{"formula": "AuZr3", "sg": "Pm-3n", "case": "on the lattice of Ti3Au", "xc": "HSE06 hybrid DFT", "calculated Eg [eV]": 0.00}
{"formula": "Ba5SSe4", "sg": "Immm", "case": "+2.4% uniaxial strain along [010], other dimensions held", "xc": "HSE06 hybrid DFT", "calculated minimum vertical band gap [eV]": 3.023}
{"formula": "zinc-blende ZnSe", "sg": "F-43m", "case": "at 1 GPa", "xc": "DFT-LDA", "remark": "without LO-TO splitting", "highest optical phonon frequency at Γ [cm⁻¹]": 225, "expt.": "ZnSe (zinc blende, F-43m) at ambient pressure: highest zone-centre phonon = 205 cm⁻¹ (powder, 300 K, Raman scattering)"}
{"formula": "In4AlAs3Sb2", "sg": "Cm", "xc": "HSE06 hybrid DFT", "calculated minimum vertical band gap [eV]": 0.411, "directionally averaged hole effective mass (harmonic mean) [m0]": 0.078}
{"formula": "Pt2PdFe", "sg": "P4/mmm", "case": "+1.5% uniaxial strain along [110], other dimensions held", "xc": "PET-OMat-S (machine-learned potential)", "wavenumber of the lowest-lying optical phonon at the Brillouin zone centre (negative if imaginary) [cm⁻¹]": 98.65}
{"formula": "PbCd2MgSSe3", "sg": "Pm", "xc": "HSE06 hybrid DFT", "remark": "without LO-TO splitting", "highest optical phonon frequency at Γ [cm⁻¹]": 346}
{"formula": "AlBP2", "sg": "P-4m2", "case": "-1% biaxial strain in the (001) plane", "xc": "GGA-PBEsol", "wavenumber of the lowest-lying optical phonon at the Brillouin zone centre (negative if imaginary) [cm⁻¹]": 175.7, "Tr(κL)/3 at 300 K [W/(m·K)]": 92.42, "phonon thermal conductivity κph in the plane normal to c at 300 K [W/(m·K)]": 98.46, "κL along the c axis at 300 K [W/(m·K)]": 80.34, "directionally averaged lattice thermal conductivity at 300 K without isotope scattering [W/(m·K)]": 93.73}
{"formula": "Li4Cs2Br5Cl", "sg": "I-42m", "case": "+2.4% shear strain between [100] and [001]", "xc": "GGA-PBEsol", "wavenumber of the lowest-lying optical phonon at the Brillouin zone centre (negative if imaginary) [cm⁻¹]": 45.92, "mean high-frequency relative permittivity": 2.977, "isotropically averaged refractive index n(λ → ∞)": 1.726}
{"formula": "Ga5InSb6", "sg": "R3", "case": "+2% biaxial strain in the (0001) plane, other dimensions held", "xc": "r2SCAN meta-GGA", "wavenumber of the lowest-lying optical phonon at the Brillouin zone centre (negative if imaginary) [cm⁻¹]": 40.83}
{"formula": "ordered Mg0.5Zn0.5Se0.5S0.5", "sg": "P1", "xc": "GGA-PBEsol", "wavenumber of the lowest-lying optical phonon at the Brillouin zone centre (negative if imaginary) [cm⁻¹]": 54.03}
{"formula": "beta-Y2Si2O7", "sg": "C2/m", "xc": "r2SCAN meta-GGA", "density [g/cm^3]": 4.004, "average distance from each atom to its closest neighbor [Å]": 1.741, "length of lattice vector a [Å]": 6.883, "lattice parameter b [Å]": 8.993, "lattice parameter c [Å]": 4.736, "lattice angle β of the conventional cell [deg]": 101.8, "expt.": "density = 4.05 g/cm³ (keiviite, monoclinic, thortveitite group), a = 6.873, b = 8.97, c = 4.718 Å (298 K, on the paper's own axes)"}
{"formula": "Ga2Al2AsP2Sb", "sg": "Cmm2", "xc": "HSE06 hybrid DFT", "maximum zone-centre vibrational frequency of the computational cell [cm⁻¹]": 411.8, "Ga2Al2As3Sb–Ga2Al2P3Sb mixing energy (Cmm2 endmembers as reference) [meV/atom]": 3.101}
{"formula": "ordered In0.25Ga0.25Al0.5P0.5Sb0.5", "sg": "Pm", "xc": "AM05", "maximum zone-centre vibrational frequency of the computational cell [cm⁻¹]": 428.8}
{"formula": "ordered ZrSi0.5Ge0.5O4", "sg": "I-4m2", "xc": "rev-vdW-DF2", "calculated Eg [eV]": 4.75}
{"formula": "Cu2Ni2Ge", "sg": "P-3m1", "case": "on the lattice of Ni2Zn2Ge", "xc": "DFT-LDA", "mean density of states in a window of roughly ±0.2 eV centred on EF [states/eV per atom]": 0.578}
{"formula": "BeHg2CdS4", "sg": "Cm", "xc": "MACE-MPA-0 (machine-learned potential)", "average volume per atom [A^3/atom]": 23.0}
{"formula": "GaIn5As6", "sg": "P31m", "xc": "PET-MAD-S 1.6 (machine-learned potential)", "heat of formation [eV per atom]": -0.38}
{"formula": "NiSnGe", "sg": "F-43m", "xc": "r2SCAN+rVV10", "NiSn2–NiGe2 mixing energy (Fm-3m endmembers as reference) [meV/atom]": 34.83}
{"formula": "In2Rb3I5", "sg": "C2/m", "xc": "HSEsol", "calculated Eg [eV]": 3.12}
{"formula": "InBiTa2O8", "sg": "P-1", "case": "+0.8% biaxial strain in the (001) plane", "xc": "r2SCAN meta-GGA", "remark": "without LO-TO splitting", "highest optical phonon frequency at Γ [cm⁻¹]": 874}
{"formula": "Sc2TiNbO7", "sg": "Cm", "xc": "PET-OMat-S (machine-learned potential)", "remark": "without LO-TO splitting", "highest optical phonon frequency at Γ [cm⁻¹]": 752}
{"formula": "Ir3RuSr8", "sg": "Pm-3m", "xc": "OFR2", "heat of formation [eV per atom]": 0.09}
{"formula": "Mg4CsP2As", "sg": "P4/mmm", "xc": "GGA-PBEsol", "calculated Eg [eV]": 1.11}
{"formula": "ordered W0.5Mo0.5Ge0.5Si1.5", "sg": "P4/mmm", "xc": "PET-OMAD-S (machine-learned potential)", "C44 [GPa]": 155.1, "ν_VRH": 0.192, "isotropic aggregate VP [km/s]": 6.790, "transverse sound velocity vt of the polycrystalline aggregate [km/s]": 4.191, "Debye temperature ΘD from the average sound velocity [K]": 575.2}